Computed values

| Compound | Space group | Method | Result | experiment |
|---|---|---|---|---|
| zincblende mercury(II) selenide | No. 216 | r²SCAN | V/N 30 Å^3/atom | volume 28.07 Å³/atom (diffraction) |
| monoclinic CsKLiSb | No. 11 | AM05 | bulk modulus B 13 GPa | - |